Simulation summary

Crystal  Symmetry  System  Functional  Remark  Result  measured
Cu4PdSb  F-43m  -  WC  -  mean atomic volume 14 Å^3/atom  -
BaPd  R-3m  -  r2SCAN  -  theoretical band gap 0.0 eV  -
AuC4CsN4Rb2  Cc  -  PBEsol  doubtful: the cell isn't fully relaxed  polycrystalline longitudinal sound velocity 2.428 km/s; transverse wave speed cT in a polycrystalline solid 1.147 km/s; Debye temperature derived from elastic moduli 135.3 K  -
In2N4ScY  R-3m  -  optB88-vdW  doubtful: it includes the strain energy of another functional's geometry  formation energy per atom -1.1 eV per atom  -
Cd2MgO3SZn  Pm  +1.6% [010] uniaxial strain, lateral dimensions fixed  r2SCAN  without LO-TO splitting  highest Γ-point phonon frequency 522 cm-1  -
AgPbS2SeY  Cmcm  -  LMBJ  -  hole effective mass (harmonic mean over directions) 1.083 m0  -
In2PSb  R3m  at p = 1.5 GPa  r2SCAN  -  mean atomic volume 30 Å^3/atom  -
Ga3InN4  P-43m  -  r2SCAN  -  lattice thermal conductivity at room temperature, averaged over x, y and z 90.32 W/mK; direction-averaged lattice contribution to the thermal conductivity at room temperature with every element isotopically pure 102.0 W/mK  In0.25Ga0.75N (alloy, P63mc): thermal conductivity 2.8 W/(m K) (film, 608 nm, 295 K, time-domain thermoreflectance)
Pb4SSe2Te  R3m  -  GFN1-xTB (tight binding)  -  lowest zone-centre optic mode frequency (negative when imaginary) 35.30 cm-1  -
Ge2O6Zr  P-31m  -  PBEsol  -  mean atomic volume 10 Å^3/atom  -
BiNa3S4  I-43m  same cell size and shape as Na3SbS4  HSE06  -  theoretical band gap 2.0 eV  -
AlGaIn2S4  P1  -  WC  doubtful: it includes the strain energy of another functional's geometry  formation energy per atom -0.7 eV per atom  -
BaP2Pd2Y  P-3m1  -  HSE06  -  lowest zone-centre optic mode frequency (negative when imaginary) 74.12 cm-1  -
HgZnSe2  Cm  -  PET-MAD-S 1.6 (machine-learned potential)  -  formation energy per atom -0.6 eV per atom  -
IrO6RuSr  P312  -  PBEsol  -  compression modulus 99 GPa  -
MoO4Sn  P2_13  biaxially strained by +3% in the (001) plane, cell otherwise fixed  r2SCAN  without LO-TO splitting  highest Γ-point phonon frequency 936 cm-1  MoO4Sn (P213): highest zone-centre phonon 911 cm⁻¹ (nanostructure, Raman)
GePd2SiTi2  R3m  -  HSE06  -  formation energy per atom -0.8 eV per atom  -
orthorhombic SSn  Pnma  biaxially strained by -2.4% in the (010) plane  optB88-vdW  -  theoretical band gap 1.0 eV  unstrained SSn (Pnma): band gap 1.1 eV
Pt7Ru  Fm-3m  -  r2SCAN  -  bulk resistivity at room temperature 22 μΩ·cm  -
As2Ni2Zr  P-3m1  -  PBEsol  -  formation energy per atom -0.7 eV per atom  -
Al2BP3  I-4m2  +2.25% shear strain between [110] and [001]  PBEsol on HSE06 bands + spin-orbit coupling  -  isotropically averaged electron mobility μe at room temperature 483.8 cm²/Vs; directionally averaged hole mobility at room temperature 300.3 cm²/Vs  -
Al5In3  Amm2  -  mBEEF  -  formation energy per atom 0.2 eV per atom  -
chalcopyrite P2SiZn  -  biaxially strained by +0.5% in the (001) plane  r2SCAN  -  energy difference ΔE with respect to the unstrained lattice 0.409 meV atom⁻¹; mean biaxial stress (tension positive) 0.742 GPa  -
ilmenite-type O3SnZn  R-3  -  LDA  -  mean atomic volume 11 Å^3/atom  -
Cd2HgSe3  P3m1  -  HSE06  -  theoretical Eg (direct) 0.789 eV  -
CsCl-type CoSi  Pm-3m  -  GW (G0W0@PBE)  -  DOS within ~0.2 eV of EF 0.757 states/eV per atom; near-EF spin polarization -60.87 %  -
PbSSeSn  Pmm2  biaxially strained by +1% in the (100) plane  AM05  -  theoretical band gap 0.0 eV  -
SSe2Sn5Te2  I4mm  -  PBEsol  -  mean atomic volume 28 Å^3/atom  -
NiAl2  Fm-3m  -  PBEsol  -  EPC constant λ 0.302; electron mean free path at room temperature 15.04 nm  -
Au2BaSi2  I4/mmm  -  PET-MAD-S 1.6 (machine-learned potential)  -  c44 54.40 GPa; Poisson's ratio (Voigt–Reuss–Hill average) 0.296; polycrystalline longitudinal sound velocity 3.737 km/s; transverse wave speed cT in a polycrystalline solid 2.010 km/s; Debye temperature derived from elastic moduli 241.1 K  -
F2Mn2OSr2Te2  I4/mmm  -  PBEsol  -  maximum spin magnetic moment on a single atom 3.785 μB  -
Ga2Sc  P6/mmm  -  PBEsol  -  mean atomic volume 17 Å^3/atom  Ga2Sc (Imma): volume 18.06 Å³/atom (diffraction)